First-principles data

Compound	Symmetry	System	Functional	Remark	Result	observed
Cs2AgSbCl6 double perovskite	-	-	BLYP	-	formation energy -1.35 eV atom⁻¹	-
Cs	Fm-3m	-	HSE06	-	lattice parameter a 7.850 Å	-
La3Se4	I-43d	-	GGA-PBEsol	-	longitudinal acoustic velocity (v_L) 4.17 km/s; v_T 2.20 km/s; characteristic Debye temperature Θ 248 K	Debye temperature 201 K (calorimetric, low-temperature heat capacity)
CaTa4O11	P6322	on the r2SCAN structure	r²SCANh	-	computed smallest direct gap 4.99 eV	band gap 4.4 eV (powder)
Pb3(B3O7)(NO3)	Pnma	-	LDA	-	volume per atom 12.8 Å³ per atom	volume 13.46 Å³/atom (293 K, diffraction)
Ca12Al14O33	I-4	-	HSE06+D3	-	maximum Gamma-point phonon wavenumber with the LO-TO correction 956 cm^-1	-
ZrB12	Fm-3m	-	vdW-DF2	-	bulk modulus K 218 GPa	bulk modulus 234 GPa (from elastic constants measured at low temperature)
orthorhombic YF3	-	-	GGA-PBEsol	-	formation energy -4.16 eV atom⁻¹	formation enthalpy -1718.8 kJ/mol, or -4.4535 eV/atom (298 K)
HgCr2S4	Fd-3m	-	PBE0	-	lattice parameter a 10.283 Å	a = 10.206 Å (spinel)
Cu2MnAl Heusler alloy	Fm-3m	-	GGA-PBE	-	volume per atom 13.0 Å³ per atom	volume 13.17 Å³/atom (diffraction)
GdCd4O(BO3)3	Cm	-	r²SCAN+D4	in its own antiferromagnetic order	magnetization M 0.00 μ_B/atom	-
InP	-	using the r2SCAN-rVV10 relaxed structure	r²SCAN+rVV10 with independent particles and HSE06's gap	at long wavelengths	refractive index 3.02; double refraction 0.000	refractive index 3.17 (at 1500 nm)
rocksalt SrSe	-	-	HSE06+D3	-	bulk modulus K 49 GPa	bulk modulus 43 GPa (NaCl type, mean cation polyhedral modulus, equals crystal's by symmetry)
rock-salt BaO	Fm-3m	-	AM05	-	c33 125 GPa; c44 35.3 GPa; c66 35.3 GPa	C44 35.5 GPa (single crystal, 293 K, ultrasonic)
CeCu2Si2	I4/mmm	-	BEEF-vdW	-	lattice parameter a 4.101 Å; c 9.954 Å	a = 4.1, c = 9.91 Å (X-ray powder diffraction)
MnGeAs2	I-42d	geometry optimized with r2SCAN	PBEsol with its own U and V	-	spin moment at the Mn site 4.35 Bohr magnetons	-
Bi12TiO20	I23	-	r²SCANh	-	c33 130 GPa; c44 22.9 GPa; c66 22.9 GPa	C44 24 GPa (295 K)
Pt	-	-	HSEsol	-	spin moment at the Pt site 0.56 Bohr magnetons	-
Ni3(BO3)2	Pnnm	-	HSE06+D3	D3 may have made this false	static relative permittivity 7.2	-
KEuSiS4	P2_1	-	vdW-DF2	-	lattice parameter a 6.776 Å; cell length b 6.831 Å; c 8.638 Å; β angle 107.46 °	-
Mg10Si3O14(OH)4	Pnn2	-	rev-vdW-DF2	-	c33 270 GPa; c44 86.1 GPa; c66 85.3 GPa	-
β-KBiSe2	-	using the r2SCAN-rVV10 relaxed structure	G₀W₀@r²SCAN	-	computed energy gap 2.00 eV	optical gap 1.09 eV (at room temperature, by diffuse reflectance, on a powder)
Rb2AgVS4	Fddd	-	BEEF-vdW	-	volume per atom 30.4 Å³ per atom	volume 28.16 Å³/atom (diffraction)
perovskite BaZrS3	Pnma	-	r²SCAN+D4	-	computed smallest direct gap 1.35 eV	band gap 1.85 eV (distorted perovskite, ceramic, optical measurement)